1. FeS6Ta3 (P6322), spin polarization neglected: DFT-PBE V/N 16.6 Å^3/atom
2. As2AuMn2Ni (R3m): PET-OMat-S (machine-learned potential) frequency of the lowest Γ-point optical mode (negative values denote imaginary frequencies) 46.48 cm-1
3. N8Nb2Ti3W3 (P3m1), ε_biax = +1% in the (0001) plane: DFT (r2SCAN) cell length a 2.922 Å, lattice parameter c 22.41 Å, crystallographic density Dx 9.953 g/cm3, mean nearest-neighbour (NN) spacing 2.169 Å, shortest W–neighbor distance in the first coordination shell 2.143 Å, maximum first-shell bond length around tungsten 2.194 Å
4. Ga5In5La2Ni (I-4m2), ε_biax = +0.8% in the (001) plane: DFT-PBE D(E) averaged from about 0.4 eV below to about 0.4 eV above EF 0.385 states/eV per atom, strain energy Es 0.958 meV atom⁻¹, avg. in-plane stress (+ = tension) 0.768 GPa
5. HfNbO6Sr2 (I4/m): WC calculated bandgap energy 0.00 eV
6. MoN2W (P-6m2), ε_biax = -2.4% in the (0001) plane: DFT-PBEsol V/N 9.6 Å^3/atom
7. B20 CoGe (P213): DFT-PBE (remark: doubtful: it includes the strain energy of another functional's geometry) formation enthalpy -0.08 eV per atom
8. GaAlO3 (R3c), +2.4% uniaxial strain along [0001]: PBE0@PBE calculated bandgap energy 6.28 eV; vs lab value: GaAlO3 (alloy, R-3c): band gap = 6.45 eV (film, XPS energy-loss onset)
9. AuBiCoIn (Pmn21), sheared by +4.5% between the [001] and [010] axes: DFT (r2SCAN) D(E) averaged from about 0.2 eV below to about 0.2 eV above EF 0.548 states/eV per atom, strain energy Es 4.315 meV atom⁻¹, τ_shear 1.512 GPa
10. Ni3PdSi2Sn2 (Pm), ε_biax = -1% in the (001) plane: PET-OMAD-S (machine-learned potential) strain energy Es 1.521 meV atom⁻¹, avg. in-plane stress (+ = tension) -1.601 GPa
11. 6H-SiC (P63mc), +1% biaxial strain in the (10-10) plane: HSE06@PBE calculated bandgap energy 2.79 eV; vs lab value: unstrained SiC (6H, P63mc): band gap = 3.02 eV (298 K)
12. K (Im-3m): DFT (LDA) D(E) averaged from about 0.2 eV below to about 0.2 eV above EF 0.711 states/eV per atom, average Fermi velocity 8.222 10⁵ m/s
13. rhombohedral lanthanum chromite, uniaxially strained by +1.5% along [0001]: DFT-PBE magnetization M 0.00 Bohr magnetons per atom
14. FeMnNiPt (P4mm): DFT-PBEsol (remark: doubtful) magnetization M 0.00 Bohr magnetons per atom
15. SeSn2Te (R-3m), same cell size and shape as Pb2SeTe: DFT-PBE (remark: without LO-TO splitting) top zone-centre optical mode 114 cm-1
16. wurtzite cadmium selenide, ε_biax = +2.4% in the (0001) plane: DFT-PBE frequency of the lowest Γ-point optical mode (negative values denote imaginary frequencies) 37.39 cm-1